Simulation summary

| Compound | Symmetry | System | Method | Volume [Å³ per atom] | experimental value |
|---|---|---|---|---|---|
| Ti2ZrC | No. 166 | - | DFT-r2SCAN | 16 | - |
| CdC2Br2 | R-3m | - | r2SCAN+D4 | 22 | - |
| CrCu2O5 | No. 12 | - | r2SCAN+U | 12 | - |
| Ir3O5 | Pm | - | DFT-r2SCAN | 11 | - |
| IrCo2Mn | No. 119 | - | DFT-r2SCAN | 12 | - |
| Cs3BI6 | No. 143 | - | DFT-r2SCAN | 49 | - |
| GaLaO3 | No. 11 | - | DFT-r2SCAN | 15 | GaLaO3 (Pnma): volume 11.78 Å³/atom (diffraction) |
| SnCu4Te4 | No. 2 | - | r2SCAN+rVV10 | 25 | - |
| CoAgCsF6 | No. 2 | - | r2SCAN+U | 16 | - |
| BeSiN2 | R-3m | - | DFT-r2SCAN | 7 | BeSiN2 (Pna21): volume 8.36 Å³/atom (diffraction) |
| rock salt CrAs | - | - | r2SCAN+rVV10 | 17 | CrAs (Pnma): volume 15.57 Å³/atom (diffraction) |
| NaAg3O2F2 | Pbam | no spin | DFT-r2SCAN | 13 | - |
| As2Po2Te | No. 166 | - | r2SCAN+rVV10 | 29 | - |
| Zn2ZrO4 | Pc | - | DFT-r2SCAN | 12 | - |
| Mo3FeO6 | No. 146 | - | r2SCAN+U | 12 | - |
| RuAgLaO4 | No. 14 | - | DFT-r2SCAN | 14 | - |
| Ge5Te3 | P-3m1 | - | r2SCAN+rVV10 | 27 | - |
| In2YN3 | No. 156 | - | DFT-r2SCAN | 15 | - |
| FeCl2F | Immm | - | r2SCAN+U+rVV10 | 21 | - |
| Tc3Cu2La2O10 | No. 14 | - | r2SCAN+U | 13 | - |
| NbCo2BaN3 | No. 8 | - | DFT-r2SCAN | 14 | - |
| MgCrC2O6 | No. 2 | - | HSE06+D3 | 10 | - |
| RuO3 | No. 74 | - | r2SCAN+rVV10 | 13 | - |
| YMn2O4 | R3m | - | DFT-r2SCAN | 13 | - |
| WNb6Ti2HfSe16 | No. 187 | - | r2SCAN+rVV10 | 21 | - |
| iseite (Mo3Mn2O8) | - | - | r2SCAN+U | 12 | volume 11.50 Å³/atom (diffraction) |
| MnCuNdTe3 | No. 63 | - | DFT-r2SCAN | 26 | - |
| GaCl2F | No. 2 | - | r2SCAN+rVV10 | 21 | - |
| Y3GeTaCl5 | No. 6 | - | r2SCAN+rVV10 | 24 | - |
| Ni2BaSiO6 | No. 11 | - | r2SCAN+U | 13 | - |
| NiPdSi | P-62m | - | DFT-r2SCAN | 12 | - |
| Pd6Si | Cmcm | - | DFT-r2SCAN | 15 | - |